Simulation summary

Ba4Hf3O8(O2)2 [C2/c] by r2SCAN+rVV10 -> K0 126 GPa
cubic HfPt2 [#225], (331) facet by r²SCAN -> γ_surf 1.07 J/m2
tetragonal GdPS4 [#142] by r²SCAN -> mean atomic volume 23.3 Å^3/atom; vs lab value: volume = 22.82 Å³/atom (diffraction)
hexagonal Cs5YV2O8Te [#194] by r²SCAN -> calculated lowest direct bandgap 0.37 eV
triclinic SrCo7F16 [#1] by r2SCAN+U -> mean atomic volume 12.2 Å^3/atom
orthorhombic LiSr4BiTe3 [#59] by HSE -> calculated band-gap energy 1.81 eV
cubic ordered NiGa0.75Al0.25 [#229] by r²SCAN -> formation energy -0.44 eV atom⁻¹
HfTaC2 [P63/mmc] by r²SCAN -> calculated density 13.58 g cm⁻³, cohesion energy 8.24 eV atom⁻¹, electronic density of states at the Fermi level N(EF) 0.527 per eV per atom; vs lab value: Ta0.5Hf0.5C (alloy, rock salt, Fm-3m): density = 13.6 g/cm³ (X-ray diffraction)
Pb2Be8AlTaO14 [Pmc21] by r²SCAN -> modulus of elasticity in shear 132 GPa, E-modulus 326 GPa
orthorhombic PtRuP8F24 [#35] by HSE06+D3 -> calculated lowest direct bandgap 3.40 eV, calculated Eg (with SOC) 2.16 eV, calculated density 2.96 g cm⁻³, signed distance to the hull of all other phases (positive above) 91 meV per atom
KNa2SbSe3 [P213], (110) surface by r2SCAN+rVV10 -> γ_surf 0.35 J/m2
Nb2CP MAX phase by r²SCAN -> modulus of elasticity in shear 148 GPa, E-modulus 366 GPa
cubic LiCaSb [#216] by HSE -> calculated band-gap energy 1.25 eV
triclinic La3Bi5O12 [#2] by r2SCANh -> net magnetic moment μ 0.00 Bohr magnetons per atom
hexagonal ScTa2AlB4 [#194] by r²SCAN -> mean atomic volume 11.4 Å^3/atom
C15 LaRu2 [Fd-3m] by r2SCAN+rVV10 (remark: the magnetic order is undecided) -> highest magnetic moment on any atom 0.18 Bohr magnetons, saturation magnetisation μ_0M_s 0.07 T, magnitude of the spin polarisation P at the Fermi energy 43 %, energy of the lowest non-ferromagnetic order relative to the ferromagnetic state 0.3 meV per magnetic atom